Simulation summary

Compound & Space group & Case & Method & Remark & Result & observed \\
\hline
dolomite-type BaSn(BO$_{3}$)$_{2}$ & - & window: 120 500 & DFT (PBEsol) & - & position of the strongest Raman peak between 120 and 500 cm⁻¹ 399 cm⁻¹; dS/dΩ of the strongest Raman line within 120–500 cm⁻¹ 160.3 10⁻⁹ per cm and steradian; Raman efficiency summed over all non-longitudinal modes between 120 and 500 cm⁻¹ 230.0 10⁻⁹ per cm and steradian; area of the most intense Raman band in the 120–500 cm⁻¹ range as a percentage of the full-spectrum area 57 %; maximum zone-center phonon frequency without the nonanalytic correction 1221 cm⁻¹ & - \\
orthorhombic Ra$_{2}$Pd$_{3}$ & Immm & - & r2SCAN+rVV10 & - & V/N 26.3 Å³ per atom & - \\
monoclinic CuTeSeCl & P2$_{1}$/c & - & r2SCAN+rVV10 & - & V/N 24.9 Å³ per atom & - \\
tetragonal Sb$_{16}$O$_{23}$ & P$\bar{4}$2$_{1}$m & - & r2SCAN meta-GGA & - & crystal density 5.34 g/cm^3; energy relative to competing phases 20 meV per atom; atomization energy per atom 4.08 eV per atom & - \\
trigonal Pb$_{2}$CdF$_{6}$ & P$\bar{3}$m1 & - & r2SCAN meta-GGA & - & magnetic moment 0.00 μB per atom & - \\
monoclinic Li$_{2}$CaSiO$_{4}$ (lithium calcium orthosilicate) & Cm & - & r2SCAN meta-GGA & - & crystal density 2.88 g/cm^3; energy relative to competing phases 9 meV per atom; atomization energy per atom 5.56 eV per atom & - \\
LiYSe2 & R-3m & - & r2SCAN+rVV10 & - & min. optical phonon freq. 131 cm⁻¹; highest Γ-point phonon frequency including LO–TO splitting 320 cm⁻¹; frequency ω for in-phase motion of lithium and its periodic copies 212 cm⁻¹ & - \\
orthorhombic Hf(CN$_{2}$)$_{2}$ (hafnium carbodiimide) & Pbcn & - & r2SCAN meta-GGA & - & static dielectric constant ε$_{0}$ 11.7 & - \\
RbLiHfTe3 & P21/m & - & r2SCAN, of the electrons alone & - & index of refraction 2.621; refractive index anisotropy (Δn) 0.859 & - \\
Ba(N3)2 & I4/mmm & - & HSE06 hybrid DFT & without LO-TO splitting & highest Γ-point phonon frequency 2219 cm⁻¹ & - \\
orthorhombic Ag$_{3}$P$_{16}$I$_{3}$ & Pmn2$_{1}$ & - & r2SCAN meta-GGA & - & mean effective mass m* of the heavier charge carrier 0.37 mₑ & - \\
delafossite copper scandium oxide & R$\bar{3}$m & - & r2SCAN, of the electrons alone, at long wavelengths & - & index of refraction 2.350; refractive index anisotropy (Δn) 0.188 & - \\
orthorhombic Ag$_{2}$PbSnTe$_{3}$ & Pnma & - & r2SCAN+rVV10 & - & min. optical phonon freq. -33 cm⁻¹; highest Γ-point phonon frequency including LO–TO splitting 175 cm⁻¹ & - \\
tetragonal InPS$_{4}$ & I$\bar{4}$ & - & HSE06 hybrid DFT & - & V/N 25.4 Å³ per atom & volume 23.87 Å³/atom (diffraction) \\
rock-salt indium monoantimonide & Fm$\bar{3}$m & - & r2SCAN+rVV10 & - & ΔH$_{f}$ -0.06 eV per atom & InSb (F-43m): formation enthalpy -30.5 kJ/mol (298.15 K) \\
hexagonal lanthanum oxysulphide & - & - & HSE06 hybrid DFT & - & computed E$_{g}$^dir 4.45 eV & - \\
tetragonal CsMgBi & P4/nmm & - & r2SCAN+rVV10 & - & crystal density 5.40 g/cm^3; atomization energy per atom 2.36 eV per atom & - \\
tetragonal Zr$_{3}$Sb & I$\bar{4}$2m & - & r2SCAN+rVV10 & - & computed E$_{gap}$ 0.00 eV & - \\
monoclinic Rb$_{3}$Lu$_{2}$(PO$_{4}$)$_{3}$ & C2/c & - & r2SCAN meta-GGA & - & magnetic moment 0.00 μB per atom & - \\
monoclinic SnO$_{2}$ (tin(IV) oxide) & C2/m & - & r2SCAN, of the electrons alone & - & refractive index anisotropy (Δn) 0.167; index of refraction 1.976 & SnO2 (cassiterite, P42/mnm): size of the birefringence 0.096 (at 589 nm, mean value, natural mineral); SnO2 (rutile, P42/mnm): refractive index 2.006 \\
orthorhombic Zr$_{4}$CON$_{2}$ & Pmmm & - & DFT (PBE) & - & ΔH$_{f}$ -1.73 eV per atom & - \\
SbAsF6 & Fdd2 & - & PBEsol, for one domain at 0 K & - & absolute c-axis piezoelectric strain coefficient d$_{33}$ 4.9 pC/N & - \\
calcite-type InBO3 & R-3c & - & r2SCAN, averaged at 300 K & - & mean hole effective mass m$_{h}$* 1.76 mₑ & - \\
tetragonal Ti$_{2}$Mo & I4/mmm & - & r2SCAN meta-GGA & - & largest site-resolved magnetic moment 0.36 μ_B; spontaneous magnetization 0.21 T; magnitude of the spin polarization at the Fermi level 8 %; E(lowest non-FM order) − E(FM) 3 meV per magnetic atom & - \\